First-principles data

* Be11Ni4Co5 (#123): r2SCAN meta-GGA volume 8.5 Å³/atom
* ZrNbSn (P63/mmc): r2SCAN meta-GGA volume 20.5 Å³/atom
* Zn4Ti5B10 (#156): DFT (PBE) volume 10.3 Å³/atom
* KMnO2 (I-42d): r²SCAN+U volume 14.6 Å³/atom
* BeNa2B6 (#123): DFT (PBE) volume 12.3 Å³/atom
* MoLu3Sm3Te2 (#189): DFT (PBEsol) volume 26.4 Å³/atom
* GaIr2Nb2As (#122): r2SCAN meta-GGA volume 17.9 Å³/atom
* PtBi2O2 (#139): r²SCAN+rVV10 volume 17.1 Å³/atom
* BeKSb (#194): r²SCAN+rVV10 volume 27.2 Å³/atom
* GeI2Br (#12): r²SCAN+D4 volume 41.5 Å³/atom
* BeTeO4 (#82): HSE06 hybrid DFT volume 15.4 Å³/atom
* CoSrO3 (#136): r²SCAN+U volume 11.4 Å³/atom; vs experiment: CoSrO3 (Pm-3m): volume = 11.23 Å³/atom (diffraction)
* Mo2InRbO8 (#147): r2SCAN meta-GGA volume 18.6 Å³/atom; vs experiment: Mo2InRbO8 (P-3m1): volume = 18.62 Å³/atom (diffraction)
* Cr2Mn3F12 (#148): r²SCAN+U volume 12.6 Å³/atom
* Ti5Te4 (#87): DFT (PBE) volume 21.7 Å³/atom; vs experiment: volume = 21.65 Å³/atom (diffraction)
* BaSi2O5 (#36): DFT (PBE) volume 18.2 Å³/atom; vs experiment: BaSi2O5 (Pnma): volume = 15.05 Å³/atom (diffraction)
* Lu3Os7B2 (R-3m): DFT (PBE) volume 15.5 Å³/atom
* W2Na3Br9 (#8): r²SCAN+rVV10 volume 27.7 Å³/atom
* Ti2CN (I41/amd): r2SCAN meta-GGA volume 9.8 Å³/atom
* Si3H4N2Cl6 (#1): r²SCAN+D4 volume 21.3 Å³/atom
* HfTiAs (Pnma): r2SCAN meta-GGA volume 17.3 Å³/atom
* Fe2Rb3O6 (#1): r²SCAN+U volume 18.2 Å³/atom
* CoAg3Cl8 (#147): r²SCAN+U volume 24.4 Å³/atom
* GaTiGe (#43), non-spin-polarized: r2SCAN meta-GGA volume 16.0 Å³/atom
* PdIrFe2 (#139): r2SCAN meta-GGA volume 13.6 Å³/atom
* Zr2Te3I4 (Cm): r²SCAN+D4 volume 37.9 Å³/atom
* Rb4TeBr2 (#166): r2SCAN meta-GGA volume 52.7 Å³/atom
* CoMg3O4 (#221): r2SCAN meta-GGA volume 9.3 Å³/atom
* BiTeF (P63mc): r²SCAN+D4 volume 27.2 Å³/atom
* KBH4 (#216): r2SCAN meta-GGA volume 13.9 Å³/atom; vs experiment: KBH4 (P42/nmc): volume = 12.01 Å³/atom (diffraction)
* K3TcO2C4N4 (#2): r2SCAN meta-GGA volume 19.1 Å³/atom; vs experiment: volume = 18.93 Å³/atom (90 K, diffraction)
* MgRb2S2 (#72): HSEsol volume 29.3 Å³/atom